Simulation summary

Task: estimate the PBEsol+SOC result for VCuPd2 (I-4m2).
Answer: calculated band gap 0.00 eV

As measured, Al3GaO6 (alloy, R-3c) has a band gap of 7.88 eV (film, XPS energy-loss onset).
Q: What does HISS give for Al3GaO6 (Pc) (-1% uniaxial strain along [010])?
A: The calculated band gap is 7.61 eV.

Task: estimate the HSE06 hybrid DFT result for tetragonal Nb4N5 (#87) (+1.6% equibiaxial strain in (001), other strain components zero).
Answer: calculated band gap 0.00 eV

Task: estimate the N12 result for tetragonal Hf2Sn2SeS (#99).
Answer: calculated band gap 0.00 eV

Q: What does HSE06 hybrid DFT give for orthorhombic CsPbBr3 (Pnma) (+2.4% uniaxial strain along [100], other dimensions held)?
A: The calculated band gap is 3.75 eV.

Task: estimate the r2SCAN+SOC result for orthorhombic Ti2In (#63) (under biaxial strain of -2.25% in the (001) plane).
Answer: calculated band gap 0.00 eV

Task: estimate the HSE12 result for tetragonal SnSi2 (#119) (pressure: 2 GPa).
Answer: calculated band gap 0.97 eV

Experiment gives Ca2SnO4 (Pbam) at ambient pressure a band gap of 5.05 eV.
Q: What does r2SCAN meta-GGA give for orthorhombic Ca2SnO4 (#55) (pressure: 6 GPa)?
A: The calculated band gap is 3.74 eV.

Q: What does WC give for RbCsMgBrCl3 (I4mm) (+3% biaxial strain in the (001) plane)?
A: The calculated band gap is 4.43 eV.

Q: What does r2SCAN+rVV10 give for rhombohedral CaCd2Zn2Te5 (#160) (-1.5% [0001] uniaxial strain)?
A: The calculated band gap is 1.19 eV.

Q: What does DFT (PBEsol) give for hexagonal CaGa2Si2 (#194)?
A: The calculated band gap is 0.00 eV.

Q: What does HSE12 give for Cs2La2SSe3 (P3m1) (+0.75% biaxial strain in the (0001) plane)?
A: The calculated band gap is 3.33 eV.

Q: What does B1WC give for monoclinic ZnWO4 (#15)?
A: The calculated band gap is 4.43 eV.

In experiments on unstrained SrHfO3 (cubic perovskite, Pm-3m), the band gap is 6.1 eV.
Q: What does HSE06 hybrid DFT give for rhombohedral SrHfO3 (#161) (lattice parameters set to CaHfO3 values)?
A: The calculated band gap is 5.92 eV.

Q: What does HSE06 hybrid DFT give for Ag5Cu (P-3m1)?
A: The calculated band gap is 0.00 eV.

Task: estimate the DFT (PBEsol) result for rhombohedral NiCN2 (#166) (remark: doubtful: the gap is so narrow that the bands may be crossed or inverted).
Answer: calculated band gap 0.14 eV

Q: What does WC give for rhombohedral RbRhSe2 (#166)?
A: The calculated band gap is 0.67 eV.

Q: What does HSE12s give for trigonal W2CuCS2 (#156) (lattice parameters set to Nb2CuCS2 values)?
A: The calculated band gap is 0.00 eV.

Task: estimate the HSE06 hybrid DFT result for rhombohedral HgHfO3 (#167).
Answer: calculated band gap 2.88 eV

Q: What does DD-r2SCANH give for monoclinic Li2Ga2S3Se (#5)?
A: The calculated band gap is 4.66 eV.

In experiments on unstrained Pd (Fm-3m), the band gap is 0 eV (a metal, no gap).
Q: What does DFT-LDA give for Pd (+2.4% [110] uniaxial strain)?
A: The calculated band gap is 0.00 eV.

Task: estimate the optB88-vdW result for rhombohedral Mg2Cd5STe6 (#160) (under biaxial strain of -1.2% in the (0001) plane).
Answer: calculated band gap 0.33 eV

Task: estimate the MS-B86bl result for Heusler HfNi2Ga (lattice parameters set to TiNi2Ga values).
Answer: calculated band gap 0.00 eV

Task: estimate the r2SCAN meta-GGA result for rhombohedral SnGeSTe (#160) (+2.4% equibiaxial strain in (0001), other strain components zero).
Answer: calculated band gap 0.73 eV